DFT results

| Crystal | Space group | Case | Functional | Remark | Result | experiment |
|---|---|---|---|---|---|---|
| HfZr₃C₄ | P4/mmm | - | DFT (PBEsol) | - | lattice constant a 3.291 Å; lattice constant c 9.305 Å; density 8.243 g/cm³; mean distance to the nearest neighbour 2.316 Å | - |
| TaNbCN | P3m1 | - | DFT (PBEsol) | - | resistivity at 300 K 26.3 μΩ cm | - |
| beta-brass (CuZn) | - | - | vdW-DF | - | volume 13.7 Å³ per atom | volume 12.77 Å³/atom (diffraction) |
| antifluorite Na2S | Fm-3m | -1% biaxial strain in the (001) plane | DFT-LDA | - | volume 21.7 Å³ per atom | unstrained Na2S (Fm-3m): volume 23.39 Å³/atom (diffraction) |
| NbIr | P4/mmm | - | DFT (PBEsol) | - | elastic Debye temperature 365.9 K | - |
| fcc Ir | Fm-3m | +4.5% shear strain between [001] and [110] | DFT (PBEsol) | - | resistivity at 300 K 4.7 μΩ cm | unstrained Ir (Fm-3m): resistivity 4.71 μΩ cm (wrought metal) |
| NaLiO | F4̄3m | - | DFT (PBEsol) | - | density 2.225 g/cm³; mean distance to the nearest neighbour 2.233 Å; mean distance from Li to its 4 nearest neighbours 2.233 Å; mean distance from Na to its 4 nearest neighbours 2.233 Å | - |
| antifluorite Na2Se | Fm-3m | at 0.5 GPa | DFT (PBEsol) | - | shear modulus (Hill average) 15.48 GPa; Young's modulus (Hill average) 39.17 GPa; elastic constant C11 48.63 GPa; elastic constant C12 17.38 GPa; elastic constant C44 15.39 GPa | - |
| IrPtAl₂ | P4/mmm | - | RPBE | - | volume 14.5 Å³ per atom | - |
| LiF | Fm-3m | - | DFT (PBE) | doubtful | hole mass (harmonic mean over directions) 2.385 m_e | - |
| AlScIn₂N₄ | R3̄m | - | PET-OMAD-S (machine-learned potential) | without LO-TO splitting | top optical phonon 635 cm⁻¹ | - |
| calcite-type AlBO3 | R-3c | - | DFT (PBEsol) | - | bulk modulus 217 GPa | bulk modulus 207.2 GPa (synchrotron powder XRD in a diamond anvil cell at room temperature) |